Simulation summary

PET-OMat-S (machine-learned potential) run on monoclinic InGaO3 (space group C2/m), +3% (010) biaxial strain finished: V/N = 13.4 Å³/atom [expt.: unstrained InGaO3 (P63/mmc): volume = 11.42 Å³/atom (diffraction)]
CHGNet 0.3.0 (machine-learned potential) run on NbBi2O6 (space group Pbca), at 10 GPa finished: V/N = 12.6 Å³/atom [expt.: NbBi2O6 (Pbca) at ambient pressure: volume = 13.63 Å³/atom (295 K, diffraction)]
SevenNet-0 (machine-learned potential) run on PbSrTi2O6 (space group P4mm) finished: V/N = 12.6 Å³/atom
DFT-PBEsol run on Co2PtNiSi4 (space group Pm), -1.5% (001) biaxial strain finished: V/N = 12.2 Å³/atom
DFT-PBE run on RbAgF3 (space group Pm-3m), initial structure: I4/mcm finished: V/N = 17.6 Å³/atom [expt.: RbAgF3 (I4/mcm): volume = 16.94 Å³/atom (diffraction)]
r2SCAN+rVV10 run on Pb4SSe2Te (space group Pm) finished: V/N = 30.2 Å³/atom
SevenNet-0+D3(BJ) (machine-learned potential) run on spinel CoGa2O4, +1% strain applied along the [110] axis finished: V/N = 10.7 Å³/atom
SevenNet-l3i5 (machine-learned potential) run on Y2Fe2AlSb (space group Amm2) finished: V/N = 20.5 Å³/atom